Calculated properties

When SSeY in P4/nmm is calculated with GGA-PBE, the formation energy is -1.67 eV per atom.
We ran r²SCAN+rVV10 on INbTe in C2/m and found that its formation energy is -0.61 eV per atom.
Measurements on Ga2O3 (C2/m) find a formation enthalpy of -1083.5 kJ/mol (298 K). When Ga<sub>2</sub>O<sub>3</sub> in P6<sub>3</sub>/mmc is calculated with r2SCAN meta-GGA, the formation energy is -2.00 eV per atom.
When F<sub>4</sub>MgNa<sub>2</sub> in Pbam is calculated with r²SCAN+rVV10, the formation energy is -3.37 eV per atom.
We ran r²SCAN+rVV10 on HgKScSe<sub>3</sub> in P2<sub>1</sub>/m and found that its formation energy is -1.25 eV per atom.
When CaY2Ge in R-3m is calculated with r2SCAN meta-GGA, the formation energy is -0.38 eV per atom.
We ran r2SCAN meta-GGA on K<sub>4</sub>O<sub>2</sub>SZn in Cmmm and found that its formation energy is -1.34 eV per atom.
When CdClF in P4/nmm is calculated with rev-vdW-DF2, the formation energy is -1.68 eV per atom.
When HgInNb<sub>3</sub>Ti<sub>3</sub> in R3 is calculated with r2SCAN meta-GGA, the formation energy is -0.08 eV per atom.
We ran r²SCAN+rVV10 on PbReO4Cl in Cm and found that its formation energy is -1.66 eV per atom.
We ran r2SCAN meta-GGA on LaThZn<sub>2</sub> in P4/mmm and found that its formation energy is -0.25 eV per atom.
We ran r2SCAN meta-GGA on barium tantalum oxynitride in Ima2, no. 46 and found that its formation energy is -2.65 eV per atom.
We ran r2SCAN meta-GGA on Ag<sub>3</sub>CsO<sub>2</sub> in P-3m1 and found that its formation energy is -0.46 eV per atom.
We ran r²SCAN+rVV10 on BrF<sub>4</sub>Tl in P2<sub>1</sub>/c and found that its formation energy is -1.47 eV per atom.
When Ca<sub>2</sub>MgNP in Pmm2 is calculated with r2SCAN meta-GGA, the formation energy is -1.11 eV per atom.
When GaGe<sub>2</sub>Te<sub>3</sub> in P3m1 is calculated with r²SCAN+rVV10, the formation energy is -0.14 eV per atom.
As measured, K2O4U (I4/mmm) has a formation enthalpy of -1921.3 kJ/mol (298 K). When K<sub>2</sub>O<sub>4</sub>U in Pbam is calculated with r2SCAN meta-GGA, the formation energy is -2.84 eV per atom.
We ran r2SCAN meta-GGA on Al<sub>4</sub>Ga<sub>5</sub>Rb<sub>3</sub> in I-4m2 and found that its formation energy is -0.13 eV per atom.
We ran GGA-PBEsol on Cs2LiAlCl6 in Fm-3m and found that its formation energy is -1.88 eV per atom.
Experiment gives Br3Y (R-3) a formation enthalpy of -845.6 kJ/mol (298 K, solution calorimetry in 4 N HX). When Br<sub>3</sub>Y in R-3 is calculated with HSE06+D3, the formation energy is -2.10 eV per atom.
When LiSe<sub>2</sub>Y in Cm is calculated with r2SCAN meta-GGA, the formation energy is -1.93 eV per atom.
When LuBiS2I2 in Pmmn is calculated with r²SCAN+D4, the formation energy is -1.23 eV per atom.
We ran r2SCAN meta-GGA on Al<sub>2</sub>K<sub>3</sub>O<sub>12</sub>V<sub>3</sub> in Ia-3d and found that its formation energy is -2.67 eV per atom.
We ran r2SCAN meta-GGA on Hg<sub>7</sub>O<sub>36</sub>Sr<sub>5</sub>Ti<sub>12</sub> in Immm and found that its formation energy is -2.66 eV per atom.